- GeSSe [P2₁/m]: DFT-r2SCAN (remark: doubtful) density of states within about 0.2 eV of the Fermi energy 0.053 states/eV per atom
- alpha-quartz SiO2 [P3221]: PBE+D3(BJ) V/N 12.1 Å³/atom; vs experiment: volume 13.03 Å³/atom (diffraction)
- HfO₈Ti₃ [Cm]: DFT-HSE06 calculated band gap E_g 4.47 eV
- Fe₂PdPt [Pmmm]: EAM (force field) wavenumber of the lowest-lying optical phonon at the Brillouin zone centre (negative if imaginary) 81.79 cm^-1